Calculated properties

[DFT-PBEsol] Sr4Bi3SbO14 [C2/m]: formation energy = -1.91 eV/atom
[DFT-r2SCAN] UCd2P2O10 [No. 12]: calculated smallest direct gap = 1.873 eV
[DFT-PBEsol] Ni3Ag [Pm-3m] (remark: without LO-TO splitting): highest zone-center phonon = 268 cm-1
[rVV10] C12H24MnN6O2S4 [No. 14], P = 2 GPa: largest spin moment on one atom = 4.181 μB
[DFT-PBEsol] ordered IrMoSi1.5Ge0.5 [No. 99]: density of states within about 0.2 eV of the Fermi level = 0.665 states/eV per atom
[vdW-DF-cx] MgIn2 [No. 139], +4.5% uniaxial strain parallel to [110]: density of states within about 0.2 eV of the Fermi level = 0.433 states/eV per atom, mean Fermi velocity = 11.38 10⁵ m/s, uniaxial stress, positive in tension = 0.853 GPa
[DFT-PBEsol] ZrTi2Pt3Si3 [No. 156]: formation energy = -1.00 eV/atom
[r²SCAN+rVV10] TlPb2F5 [I4/mmm]: hole mass (harmonic mean over directions) = 0.941 m_e, shear modulus (Hill average) = 20.17 GPa, Young's modulus (Hill average) = 51.98 GPa, elastic constant C11 = 111.5 GPa, elastic constant C12 = 45.60 GPa
[DFT-PBEsol] MnFe [No. 129]: mean Fermi velocity = 1.998 10⁵ m/s
[DFT-r2SCAN] Cu4NiCd [P4/mmm]: density of states within about 0.2 eV of the Fermi level = 0.331 states/eV per atom
[DFT-HSE06] KRuAlH6 [P312]: density = 2.812 g/cm³, mean distance to the nearest neighbour = 1.802 Å, lattice constant a = 4.436 Å, lattice constant c = 6.002 Å, mean distance from the Ru site to its 6 nearest neighbours = 1.693 Å
[DFT-r2SCAN] Y2PbSi [No. 38]: volume = 25.4 Å³/atom
[DFT-HSE06] ordered CdS0.4Te0.6 [No. 166]: calculated band gap = 0.00 eV
[rev-vdW-DF2] ordered Zr0.25Ti0.75Se1.5Te0.5 [No. 156]: formation energy = -1.09 eV/atom
[vdW-DF-C09] CoAgCu3 [No. 160], -1% biaxial strain parallel to (0001): magnetic moment = 0.30 μB/atom
[MACE-MPA-0 (machine-learned potential)] MgSc2GeO6 [No. 146], constrained to the MgSc2HfO6 lattice: bulk modulus = 104 GPa
[DFT-r2SCAN] Nb2Cu [No. 194], P = 10 GPa: density of states within about 0.2 eV of the Fermi level = 0.815 states/eV per atom
[SevenNet-0+D3(BJ) (machine-learned potential)] C4H12Br4CuN2 [No. 15], P = 12 GPa (remark: doubtful: it relaxed to a cell whose proportions differ from the given one's by over 8%): volume = 8.6 Å³/atom
[N12] MgPb3Se3Te [No. 25] (remark: doubtful: the gap is so narrow that the bands may be inverted): hole mass (harmonic mean over directions) = 0.106 m_e
[vdW-DF] Sn4Ge2S3Te3 [No. 10]: calculated band gap = 0.00 eV
[DFT-HSE06] SrAu2GeO4 [No. 23]: onset of strong absorption (10 per μm) = 3.055 eV, reflectance at 589 nm = 20.20 %, refractive index at 589 nm = 2.632, extinction coefficient at 589 nm = 0.042, refractive index at 193 nm = 2.052, extinction coefficient at 193 nm = 0.846
[DFT-HSE06] Cu2Zn2F7 [No. 12], constrained to the Ag2Zn2F7 lattice: magnetic moment = 0.09 μB/atom
[DFT-r2SCAN] PbZn3S3Te [No. 160]: hole mass (harmonic mean over directions) = 0.398 m_e
[DFT-r2SCAN] MgAg2SnSe4 [No. 121], +1.5% biaxial strain parallel to (110): volume = 27.8 Å³/atom
[WC] SrP [No. 225]: volume = 28.7 Å³/atom [experiment: SrP (P-62m): volume 28.14 Å³/atom (diffraction)]
[DFT-PBEsol] AgAuZnSiS4 [I-4] (remark: without LO-TO splitting): highest zone-center phonon = 492 cm-1
[DFT-r2SCAN] BaLuCuNiO5 [No. 99]: formation energy = -2.20 eV/atom
[DFT-r2SCAN] MoFeIrGe [No. 216] (remark: not the ground state): magnetic moment = 0.77 μB/atom
[AM05] InTaO4 [Cmcm], -1.6% biaxial strain in the (001) plane: electron effective mass = 0.60 m_e
[mBJ] CaB4O7 [Cmcm], +1.2% biaxial strain in the (001) plane: electron effective mass = 1.77 m_e
[MACE-MPA-0 (machine-learned potential)] La2RhAl4Ge2 [No. 139]: formation energy = -0.76 eV/atom
[DFT-PBEsol] Nb2VNi [Ama2], +1.6% uniaxial strain along [010]: volume = 14.8 Å³/atom